## LaNbO4 (Cmmm)
HSE06@PBE results
theoretical bandgap energy: 3.94 eV
experimental value: LaNbO4 (C2/c): optical gap 4.35 eV (from a fit that allows for excitons, at an unstated temperature, by diffuse reflectance, on a powder)

## Cd3ZnO4 (Imm2)
MACE-MPA-0 (machine-learned potential) results
formation energy: -1.19 eV atom⁻¹

## PtSnSe₄, two-dimensional structure
PBEsol results
remark: without LO-TO splitting
highest optical phonon frequency at Γ: 237 cm^-1

## NbTaLi₂O₆ (C2, No. 5), ε_[010] = +2%, uniaxial
PBE0@PBE results
theoretical minimum direct band gap: 6.548 eV

## ordered Ga₀.₃₇₅Al₀.₆₂₅N (P3m1, No. 156), P3m1 ordering, 25% unlike pairs
PBEsol results
theoretical bandgap energy: 2.86 eV

## NiCo₂MoSi₈ (R3m, No. 160)
PBE results
D(E) averaged from about 0.4 eV below to about 0.4 eV above EF: 0.332 states/eV per atom

## ordered Si₀.₅Ge₀.₅ (P3m1, No. 156), under uniaxial strain of +1% in the [1-100] direction, other dimensions fixed
LDA results
strain energy: 0.989 meV per atom
uniaxial tensile stress (negative in compression): 1.660 GPa

## GeSnSi4N8 (P1), +2.4% uniaxial strain along [100], other dimensions held
GFN1-xTB (tight binding) results
strain energy: 5.758 meV per atom
uniaxial tensile stress (negative in compression): 6.784 GPa

## GaAuO₂ (P6₃/mmc, No. 194), keeping the AgGaO₂ lattice
PBE results
C44: 29.41 GPa
ν (Hill average): 0.338
polycrystalline longitudinal sound velocity: 4.778 km/s
isotropic aggregate VS: 2.364 km/s
θD^el: 340.2 K

## Zr₂SnSrO₆ (P4/mmm, No. 123)
HSE06@PBE results
theoretical bandgap energy: 4.20 eV

## ordered MoS₀.₅Se₁.₅ (P-6m2, No. 187), ε_biax = -1.5% in the (0001) plane
GFN1-xTB (tight binding) results
remark: doubtful: it relaxed to a cell whose proportions differ from the given one's by over 8%
theoretical bandgap energy: 0.52 eV

## TaHfSi₄ (F222, No. 22)
PBE results
D(E) averaged from about 0.2 eV below to about 0.2 eV above EF: 0.230 states/eV per atom